DFT results

compound; symmetry; case; functional; remark; result; lab value
bare Ru(0001); -; "reaction Ru(dmbd)(CO)3 → Ru(dmbd)(CO)3* (between the inhibitors; Ru(dmbd)(CO)3 = tricarbonyl(2,3-dimethylbutadiene)ruthenium) at a full inhibitor layer of ethanol (bound by EtOH → C2H5O* + ½ H2; 5.7 per nm²), less one molecule per cell,, 1.57 nm² cell, gas at 10 Pa"; transition-state theory on r²SCAN+rVV10; "not checked against measurements; from a constrained structure, not a true saddle; the inhibitors move aside, over an unknown barrier; the top may be a constrained point on the way into the layer; with estimated vibrations"; "log10 of the prefactor of the reaction from the adsorbed state in s⁻¹ (250 °C) 12.1; log10 of the rate constant of the reaction from the adsorbed state in s⁻¹ (250 °C) 1.2"; -
beta-Si3N4 (0001) with 6.0 OH and 6.0 NH groups per nm²; -; "reaction O-H* + Ru(tmm)(CO)3 → O-Ru(CO)3(tmm·H)* (Ru(tmm)(CO)3 = tricarbonyl(trimethylenemethane)ruthenium) at a full inhibitor layer of (dimethylamino)trimethylsilane (bound by SiMe3(NMe2) + H* → SiC3H9* + C2H7N; 2.0 per nm²), less one molecule per cell,, 1.50 nm² cell, gas at 10 Pa"; transition-state theory on r²SCAN+rVV10; "not checked against measurements; the slab has a lower form; with estimated vibrations"; "Arrhenius activation energy of the reaction from the adsorbed state (250 °C) 1.36 eV; log10 of the prefactor of the reaction from the adsorbed state in s⁻¹ (250 °C) 12.5; log10 of the rate constant of the reaction from the adsorbed state in s⁻¹ (250 °C) -0.6; log10 of the reverse rate constant in s⁻¹ (250 °C) 0.9; log10 of the forward rate per site in s⁻¹, ignoring the reverse reaction (250 °C) -8.3"; -
wurtzite ZnO with Cd on 50% of the cation sites; -; stress-free, one quasi-random Zn24Cd24O48 cell; LDA; not checked against measurements; "lattice constant a 3.371 Å; lattice constant c 5.373 Å"; -
Si-site C near the boundary between SiO2 and polar-face 4H-SiC; -; 0.8 Å into the 4H-SiC from interface 1, the Si face, (0001), of 4H-SiC against SiO2, at a site bonded to 3 C + 1 O; HSE06; "one site in one model; not converged with the cell's size; this method missed its lab check"; effective correlation energy U (charge -1) -0.04 eV; -
Al6Re; Cmcm; randomly placed Al vacancies, 6.1 per 100 lattice sites, or 7% of the Al sites, atoms at rest, averaged over directions; r²SCAN + Kubo-Greenwood on PBEsol geometries; "not checked against measurements; the perfect host distorts too; many defects may have changed form on relaxing; not fully relaxed"; "residual resistivity 145 μΩ cm; residual resistivity per defect concentration 24 μΩ cm per % of sites"; -
O vacancy with added H near the amorphous HfO2/amorphous InGaZn4O7 interface; -; 0.1 Å into the amorphous InGaZn4O7 from interface 2; r²SCAN; "one site in one model; a lower structure may be missing; the passivant doesn't stay bonded at the defect; includes a wider rearrangement of the stack; its depth differs with its charge; not checked against measurements"; "binding energy (positive if bound) relative to interstitial H 4.7 Å into the amorphous HfO2 (Fermi level at the VBM of amorphous InGaZn4O7) -0.62 eV; binding energy (positive if bound) relative to interstitial H 4.7 Å into the amorphous HfO2 (Fermi level at mid-gap of amorphous InGaZn4O7) -0.62 eV; binding energy (positive if bound) relative to interstitial H 4.7 Å into the amorphous HfO2 (Fermi level at the CBM of amorphous InGaZn4O7) -0.62 eV"; -
gaseous toluene; -; -; binary-encounter-Bethe (BEB) theory on Hartree-Fock orbitals with an ωB97M-V threshold; -; peak total electron-impact ionization cross section 15.4 Å²; -
O segregant at the N-terminated Rh(111)/TiN(111) coincidence interface; -; one solute atom per 1.00 nm², matched at 16:13 surface cells, rotated by 13.9°, TiN strained by -0.4% and -0.4%; RPBE; "the same calculation in r2SCAN missed its lab check; an idealized interface, with no sites tried inside the TiN"; Rice-Wang change in the work of separation per solute atom (negative if embrittling) (solute on the TiN fracture surface) -1.04 eV; -
gas-phase DI channel e⁻ + SbH2Br → 2e⁻ + SbH2⁺ + Br; -; -; ωB97M-V//ωB97X-D3(BJ); not checked against measurements; thermochemical threshold energy at 0 K 11.23 eV; -
anatase TiO2 with 2 Bi for Ti and 1 O vacancy in 12 formula units; -; lowest arrangement found, stress-free, space group P1, the ideal anatase cell's axes a ≤ b; PBEsol; "not checked against measurements; the anatase cell is partly reconstructed; includes local shifts around the defects"; "mean polar displacement of Ti along a 0.037 Å; mean polar displacement of Ti along b 0.017 Å; mean polar displacement of Ti along c 0.003 Å; ionic polarization from formal charges 12.6 μC/cm²"; -
IrSi(102) surface; Pnma; outer planes as cut: Ir/Si/Si/Ir at depths of 0.0/0.1/0.4/0.5 Å, axes: 5.6 × 3.3 × 6.3 Å; RPBE//rev-vdW-DF2; not checked against measurements; work function 4.78 eV; IrSi (Pnma): work function = 5.08 eV (photoemission in UHV)
H transfer from NH3* to hfac* to form Hhfac* and NH2* on the Ir(111) surface; -; Hhfac: hexafluoroacetylacetone (enol), hfac: hexafluoroacetylacetonate; RPBE//rev-vdW-DF2; a lower minimum lies just before the saddle; activation barrier from the separately adsorbed reactants 0.82 eV; -
[VO2(C3H4O4)(H2O)3]+ in aqueous media; -; "octahedral, singlet, ligand bound by 1 carboxyl O, protonated at carboxyl O ×2; ligand, in any protonation state: malonate"; B3LYP-D4/C-PCM with 12 explicit outer waters; -; "mean bond length from V to the ligand's carboxyl O 2.282 Å; mean bond length from V to oxo 1.614 Å; mean bond length from V to water 2.098 Å; number of hydrogen bonds donated to the outer waters 6; number of hydrogen bonds accepted from the outer waters 4"; -
gas-phase ion-pair formation e⁻ + PtMe2(cod) → PtMe(cod)⁺ + CH3⁻ + e⁻; -; cod: 1,5-cyclooctadiene; r²SCAN-D4//ωB97X-D3(BJ); not checked against measurements; thermochemical threshold energy at 0 K 8.92 eV; -
amorphous HfO2 with 6.7 OH per nm²; -; reaction OH* + imidazole → N2C3H3* + H2O, 1.19 nm² cell, gas at 10 Pa; transition-state theory on r²SCAN+rVV10; "this method missed its lab check on sticking probabilities; one patch of a glass that a learned potential made; with estimated vibrations"; "log10 of the prefactor of the reaction from the adsorbed state in s⁻¹ (250 °C) 12.8; log10 of the rate constant of the reaction from the adsorbed state in s⁻¹ (250 °C) 7.8"; -
gas-phase dissociative electron attachment e⁻ + AlMe2(OH) → AlMe(OH) + CH3⁻; -; -; CCSD(T)//ωB97X-D3(BJ); not checked against measurements; thermochemical threshold energy at 0 K 3.47 eV; -